PBE+rVV10L run on ordered Sc0.8In0.2N (#166) (remark: doubtful: it includes the strain energy of another functional's geometry) finished: E_f = -1.54 eV per atom
HSE06 run on ordered Sr0.5Ca0.5Ti0.5Zr0.5O3 (#216), constrained to the SrCaHfZrO6 lattice finished: computed electronic band gap = 3.73 eV
SevenNet-l3i5 (machine-learned potential) run on CaMg2Bi2 (P-3m1) (remark: without LO-TO splitting) finished: maximum zone-center phonon frequency (no LO-TO splitting) = 191 cm-1
PBEsol run on TaNbO5 (#8) finished: mean atomic volume = 13.9 Å³ per atom
PBEsol run on Al5GaN6 (P31m) finished: computed electronic band gap = 3.57 eV
PBEsol run on TiSn3O8 (#65) (remark: without LO-TO splitting) finished: maximum zone-center phonon frequency (no LO-TO splitting) = 744 cm-1
PBEsol run on SnSe2 (Fd-3m) finished: computed electronic band gap = 0.17 eV [experiment: SnSe2 (P-3m1): band gap = 1.23 eV (piezoreflectance and absorption)]
AM05 run on RbZn2BO3H2 (R32), on the lattice of RbZn2BO3F2 (remark: doubtful) finished: reciprocal of the direction-averaged inverse hole effective mass = 5.804 m0
LDA run on WZ gallium monoarsenide finished: elastic stiffness constant C33 = 163.2 GPa, elastic stiffness constant C44 = 36.93 GPa, polycrystalline Poisson's ratio ν (Hill average) = 0.244, Vickers hardness predicted by an empirical model = 6.854 GPa, longitudinal wave velocity of the polycrystalline aggregate = 4.976 km s⁻¹, transverse acoustic velocity vT in polycrystalline form = 2.896 km s⁻¹ [experiment: GaAs (F-43m): Poisson's ratio = 0.24, nanoindentation hardness = 8.4 GPa, longitudinal speed of sound = 5.15 km/s (acoustic velocity for backward Brillouin scattering), transverse speed of sound = 3.35 km/s (300 K)]
MACE-MPA-0 (machine-learned potential) run on InFeCrO4 (#160) finished: mean atomic volume = 12.6 Å³ per atom
PW91 run on spinel MgLu2S4 (remark: doubtful: it includes the strain energy of another functional's geometry) finished: E_f = -1.96 eV per atom
MACE-MPA-0 (machine-learned potential) run on Co4TaZrSi4 (#12) finished: bulk modulus = 208 GPa
r2SCAN run on CdF2 (cadmium difluoride), two-dimensional crystal, strained +1% along both in-plane axes finished: E_vac − E_CBM = 4.47 eV
PBE run on LaCo6Ni6B6 (#166) finished: magnetic moment = 0.06 μ_B/atom
MACE-MPA-0 (machine-learned potential) run on CuSnO2 (#107) finished: elastic stiffness constant C44 = 24.27 GPa
PBE run on fcc palladium finished: mean atomic volume = 15.2 Å³ per atom [experiment: volume = 14.71 Å³/atom (diffraction)]
PBE run on VWO5 (I4mm), at 20 GPa finished: mean atomic volume = 14.5 Å³ per atom
MACE-MPA-0 (machine-learned potential) run on HfTaSi2 (Pmm2), at 2.5 GPa finished: mean atomic volume = 16.3 Å³ per atom
r2SCAN+rVV10 run on ordered Sc0.75Al0.25N (#44) finished: computed electronic band gap = 1.24 eV
HSE06+D3(BJ) run on ordered Mg0.25Cd0.5Hg0.25Te (#8), +2.4% axial strain along [001] at fixed cross-section finished: computed electronic band gap = 1.41 eV
HSE06@PBE run on ilmenite zinc tin trioxide finished: computed electronic band gap = 3.28 eV [experiment: optical gap = 3.7 eV (at an unstated temperature, by optical absorption)]
PET-OMat-S (machine-learned potential) run on cubic perovskite lead metastannate finished: bulk modulus = 144 GPa
PBE run on ZrTaCSi (#160) finished: mass per unit volume = 8.575 g/cc, average nearest-neighbor distance = 2.356 Å, a-axis length = 3.226 Å, lattice constant c = 20.13 Å
PBEsol run on Mn3PtNi2Sb3 (#156), (0001) biaxial strain, ε = -1% finished: magnetic moment = 1.33 μ_B/atom